First-principles data

[DFT (PBE)] cubic SrVO3 in Pm-3m, no. 221, FM state: volume = 12 Å3/atom [lab value: SrVO3 (Pm-3m): volume = 11.35 Å³/atom (diffraction)]
[PET-OMAD-S (machine-learned potential)] Si3C2Ge in P3m1, no. 156, at 2 GPa: volume = 13 Å3/atom
[revPBE] Lu2O3 in P-3m1: volume = 13 Å3/atom [lab value: Lu2O3 (I213): volume = 13.94 Å³/atom (diffraction)]
[DFT (PBEsol)] TeMoO6 in P4/mmm: volume = 14 Å3/atom